Calculated properties

Compound; Symmetry; Case; Method; Result; experiment
Hf2Co2Ga; P4/mbm; -; GGA-PBE; "lattice constant a 6.900 Å; lattice constant c 3.296 Å"; -
Li7Mg; P-6m2; +0.8% biaxial strain in the (0001) plane; GGA-PBEsol; lattice constant a 6.123 Å; -
Pb3Zr2TiO9; #38; -; GGA-PBE; "lattice constant a 4.087 Å; lattice constant b 17.54 Å; lattice constant c 5.987 Å; density 7.707 g/cm³; mean distance to the nearest neighbour 2.072 Å; shortest distance from O to its first shell of neighbours 1.856 Å"; -
MnCoB8; #10; biaxially strained by +3% in the (001) plane; GGA-PBE; "lattice constant a 4.750 Å; lattice constant b 3.037 Å; lattice constant c 5.255 Å; density 4.388 g/cm³; mean distance to the nearest neighbour 1.780 Å; shortest distance from Mn to its first shell of neighbours 2.025 Å"; -
PtCoNi2Si4; #6; -1.6% strain applied along the [010] axis; GGA-PBEsol; "lattice constant a 5.242 Å; lattice constant b 3.304 Å; lattice constant c 5.754 Å; density 8.059 g/cm³; mean distance to the nearest neighbour 2.287 Å; shortest distance from Si to its first shell of neighbours 2.228 Å"; -
LuNiTl4; #63; -; GGA-PBE; "lattice constant a 3.854 Å; lattice constant b 18.61 Å; lattice constant c 8.542 Å"; -
HfNiSi2; #31; -; GGA-PBEsol; "lattice constant a 3.830 Å; lattice constant b 5.616 Å; lattice constant c 5.128 Å; density 8.832 g/cm³; mean distance to the nearest neighbour 2.437 Å; shortest distance from Ni to its first shell of neighbours 2.349 Å"; -
ZrW3TiC5; #160; external pressure of 6 GPa; GGA-PBEsol; "lattice constant a 3.093 Å; lattice constant c 37.76 Å; density 11.95 g/cm³; mean distance to the nearest neighbour 2.164 Å; shortest distance from W to its first shell of neighbours 2.149 Å; longest distance from W to its first shell of neighbours 2.183 Å"; -
Li4GeO4; #2; biaxially strained by +2% in the (001) plane; GGA-PBEsol; "lattice constant a 5.237 Å; lattice constant b 5.265 Å; lattice constant c 7.542 Å; density 3.007 g/cm³; mean distance to the nearest neighbour 1.857 Å; shortest distance from Ge to its first shell of neighbours 1.752 Å"; -
CdAl2Se2Te2; #5; biaxially strained by -1.5% in the (001) plane; GGA-PBEsol; "lattice constant a 8.178 Å; lattice constant b 10.99 Å; lattice constant c 5.937 Å; density 4.906 g/cm³; mean distance to the nearest neighbour 2.501 Å; shortest distance from Al to its first shell of neighbours 2.407 Å"; -
Co3Ni4Cu3; P3m1; -; r²SCAN; "lattice constant a 2.475 Å; lattice constant c 20.42 Å; density 9.230 g/cm³; mean distance to the nearest neighbour 2.456 Å; shortest distance from Ni to its first shell of neighbours 2.449 Å; longest distance from Ni to its first shell of neighbours 2.531 Å"; -
YPb2TaO6; #123; external pressure of 8 GPa; GGA-PBE; "lattice constant a 4.150 Å; lattice constant c 8.289 Å; density 9.077 g/cm³; mean distance to the nearest neighbour 2.174 Å; shortest distance from Ta to its first shell of neighbours 1.927 Å; longest distance from Ta to its first shell of neighbours 2.075 Å"; -
KCrF3; #12; biaxially strained by -0.8% in the (001) plane; GGA-PBE; "lattice constant a 7.952 Å; lattice constant b 8.681 Å; lattice constant c 5.897 Å; density 3.261 g/cm³; mean distance to the nearest neighbour 2.154 Å; shortest distance from F to its first shell of neighbours 1.987 Å"; KCrF3 (monoclinic perovskite (I112/m), C2/m): a = 5.807, b = 5.814, c = 8.587 Å (10 K, I112/m setting, neutron powder diffraction, on the paper's own axes)
In3Ag5O4; #12; -; GGA-PBEsol; "lattice constant a 10.49 Å; lattice constant b 6.241 Å; lattice constant c 7.597 Å; density 7.117 g/cm³; mean distance to the nearest neighbour 2.280 Å; β of the conventional cell 117.2 °"; -
AuCuSn2; #12; -3% strain applied along the [001] axis; GGA-PBE; "lattice constant a 22.77 Å; lattice constant b 4.330 Å; lattice constant c 5.183 Å; density 9.706 g/cm³; mean distance to the nearest neighbour 2.687 Å; shortest distance from Au to its first shell of neighbours 2.592 Å"; -
BaSrNiAsO6; I-4m2; -; GGA-PBEsol; "lattice constant a 5.471 Å; lattice constant c 7.735 Å; density 6.521 g/cm³; mean distance to the nearest neighbour 2.069 Å"; -
WMoNi2; Pmm2; +1.6% biaxial strain in the (100) plane; GGA-PBEsol; "lattice constant a 2.588 Å; lattice constant b 4.312 Å; lattice constant c 4.689 Å; density 12.61 g/cm³; mean distance to the nearest neighbour 2.588 Å; shortest distance from W to its first shell of neighbours 2.588 Å"; -
TmGdCo12P7; P-6; -; PBE+U; "lattice constant a 9.003 Å; lattice constant c 3.580 Å"; -
HfZrO4; #4; -; GGA-PBE; "lattice constant a 5.165 Å; lattice constant b 5.218 Å; lattice constant c 5.351 Å; density 7.795 g/cm³; mean distance to the nearest neighbour 2.088 Å; β of the conventional cell 99.66 °"; -
TaWMo2S8; #25; +2.4% strain applied along the [100] axis; PBE+D3(BJ); "lattice constant a 3.267 Å; lattice constant b 11.94 Å; lattice constant c 5.502 Å; density 6.289 g/cm³; mean distance to the nearest neighbour 2.409 Å; shortest distance from S to its first shell of neighbours 2.401 Å"; -
Si5GeSb8; #6; +3% strain applied along the [100] axis; GGA-PBEsol; "lattice constant a 11.10 Å; lattice constant b 4.309 Å; lattice constant c 10.81 Å; density 4.411 g/cm³; mean distance to the nearest neighbour 2.630 Å; shortest distance from Sb to its first shell of neighbours 2.600 Å"; -
CuS; #131; -; GGA-PBE; "lattice constant a 3.498 Å; lattice constant c 6.003 Å; density 4.323 g/cm³; mean distance to the nearest neighbour 2.305 Å; shortest distance from Cu to its first shell of neighbours 2.305 Å; longest distance from Cu to its first shell of neighbours 2.305 Å"; CuS (hexagonal, P63/mmc): density = 4.68 g/cm³ (293 K)
MgCd2Te3; #156; -; GGA-PBEsol; "lattice constant a 4.584 Å; lattice constant c 11.19 Å; density 5.153 g/cm³; mean distance to the nearest neighbour 2.799 Å; shortest distance from Te to its first shell of neighbours 2.789 Å; longest distance from Te to its first shell of neighbours 2.816 Å"; -
CdMnC2O6; #148; -; PBE+U; "lattice constant a 4.926 Å; lattice constant c 16.24 Å"; -
Cs2Ba3Sr3; #160; -; GGA-PBE; "lattice constant a 7.235 Å; lattice constant c 35.48 Å; density 2.913 g/cm³; mean distance to the nearest neighbour 4.412 Å; shortest distance from Cs to its first shell of neighbours 4.400 Å; longest distance from Cs to its first shell of neighbours 4.474 Å"; -
Cs; #229; biaxially strained by -1.5% in the (111) plane; GGA-PBEsol; "lattice constant a 5.976 Å; density 2.069 g/cm³; mean distance to the nearest neighbour 5.141 Å; shortest distance from Cs to its first shell of neighbours 5.141 Å; longest distance from Cs to its first shell of neighbours 5.279 Å; strain normal to the (111) plane 1.493 %"; unstrained Cs (bcc, Im-3m): a = 6.079 Å, density = 1.87 g/cm³ (298 K)
Sn2Si3Ge5; #119; -1.6% strain applied along the [110] axis; GGA-PBEsol; "lattice constant a 4.048 Å; lattice constant c 28.98 Å; density 4.790 g/cm³; mean distance to the nearest neighbour 2.457 Å; shortest distance from Sn to its first shell of neighbours 2.592 Å; longest distance from Sn to its first shell of neighbours 2.592 Å"; -
GaAl2As2Sb; #156; -; LDA; "lattice constant a 4.098 Å; lattice constant c 10.08 Å; density 4.479 g/cm³; mean distance to the nearest neighbour 2.472 Å"; -
B2 NiAl; Pm-3m; -; r²SCAN; "lattice constant a 2.862 Å; density 6.071 g/cm³; mean distance to the nearest neighbour 2.478 Å; shortest distance from Ni to its first shell of neighbours 2.478 Å; longest distance from Ni to its first shell of neighbours 2.478 Å"; a = 2.887 Å (B2), density = 5.9 g/cm³ (298 K)
Mg2LaNi9; #166; biaxially strained by +1% in the (0001) plane; GGA-PBEsol; "lattice constant a 4.882 Å; lattice constant c 23.28 Å; density 7.420 g/cm³; mean distance to the nearest neighbour 2.484 Å; shortest distance from Ni to its first shell of neighbours 2.368 Å; longest distance from Ni to its first shell of neighbours 2.459 Å"; "unstrained Mg2LaNi9 (PuNi3 type, R-3m): a = 4.938, c = 23.836 Å; unstrained Mg2LaNi9 (R-3m): density = 7.11 g/cm³"
WMoS2Se2; #156; -; PBE+D3(BJ); "lattice constant a 3.214 Å; lattice constant c 12.40 Å; density 7.512 g/cm³; mean distance to the nearest neighbour 2.448 Å; shortest distance from Se to its first shell of neighbours 2.525 Å; longest distance from Se to its first shell of neighbours 2.533 Å"; -
CuInO2; #99; external pressure of 4 GPa; GGA-PBE; "lattice constant a 3.955 Å; lattice constant c 3.080 Å; density 7.251 g/cm³; mean distance to the nearest neighbour 2.076 Å; shortest distance from Cu to its first shell of neighbours 1.983 Å; longest distance from Cu to its first shell of neighbours 1.983 Å"; -